Ba$_2$MnS$_3$ [Pnma] by r2SCAN → highest magnetic moment on any atom 4.11 μB, J$_s$ 0.00 T, lowest energy among non-FM spin configurations, referenced to FM -47 meV per magnetic atom; vs experiment: ordered moment 3.38 μB (orthorhombic Pnma, single crystal, for Mn, 4 K, single-crystal neutron diffraction)